Computed values

V2S5 in C2/c by r²SCAN => net magnetic moment 0.57 μB/atom
Mn2ScSi2 in I4/mmm, no. 139, at the lattice parameters of DyMn2Si2 by PBEsol+SOC => net magnetic moment 0.70 μB/atom
Ti2FeIr2PtAl2 in P-4m2 by r²SCAN => net magnetic moment 0.11 μB/atom
MnBaCs2Br6 in P-3m1, no. 164, at the lattice parameters of Cs2SrMnBr6 by GGA-PBEsol => net magnetic moment 0.50 μB/atom
Co3Fe2Mn in P2/m, no. 10 by TASK => net magnetic moment 2.32 μB/atom
FePdOTe in P4/nmm, no. 129 by PBEsol+SOC => net magnetic moment 0.77 μB/atom
SnMnLa2 in R3m, no. 160 by r²SCAN (remark: not the ground state) => net magnetic moment 0.72 μB/atom
HgMn4SeTe4 in I-4, no. 82 by PBEsol+SOC (remark: not the ground state) => net magnetic moment 1.99 μB/atom
Cr2SrC2 in I4/mmm, no. 139, biaxially strained by +1% in the (001) plane, cell otherwise fixed by HSE06 => net magnetic moment 0.98 μB/atom
AlAg2YGd2 in I4mm, no. 107 by optB86b-vdW+U => net magnetic moment 2.44 μB/atom
L10 MnPd in P4/mmm, -1.5% uniaxial strain along [110] by HSE06 => net magnetic moment 0.00 μB/atom
RuMgO4Cl in C2/m, no. 12 by HSE06 => net magnetic moment 0.14 μB/atom
Ra2LaOsO6 in Fm-3m by r2SCAN+rVV10 (remark: not the ground state) => net magnetic moment 0.30 μB/atom
VBr2 in P-3m1, no. 164 by DD-r2SCANH => net magnetic moment 1.00 μB/atom
Pd7Co in I4/mmm, no. 139 by GGA-PBEsol => net magnetic moment 0.54 μB/atom
VTiHf2N in P4/mmm, no. 123, at the lattice parameters of Hf2TiTaN by HSE06 => net magnetic moment 0.41 μB/atom
Ru2MnHf in P4/mmm, no. 123 by AM05 => net magnetic moment 0.84 μB/atom
CaFe2Si2 in I4/mmm, -2% uniaxial strain along [100] by HSE12 => net magnetic moment 1.20 μB/atom
Al3Fe2Ca in P4/mmm, no. 123, +1.12% shear deformation between [110] and [001] by HSE06 => net magnetic moment 0.85 μB/atom
Sn4NiMn3Lu2 in C222, no. 21 by LDA => net magnetic moment 0.69 μB/atom
cubic FeSrO3, uniaxial [001] strain of +3% by r2SCAN+rVV10 => net magnetic moment 0.79 μB/atom; vs measured: unstrained FeSrO3 (Pm-3m): saturation moment per atom = 0.7 μB (in a saturating field, 4 K, pulsed-field magnetization along [111])
Pd2Ni in I4/mmm, +1% uniaxial strain along [001] by vdW-DF-C09 => net magnetic moment 0.48 μB/atom
cubic FeCaO3 in Pm-3m, no. 221, at the lattice parameters of SrFeO3 by optB88-vdW => net magnetic moment 0.69 μB/atom
VCa5O6 in C2/m, no. 12, uniaxial [010] strain of -2% by vdW-DF-C09 (remark: not the ground state) => net magnetic moment 0.25 μB/atom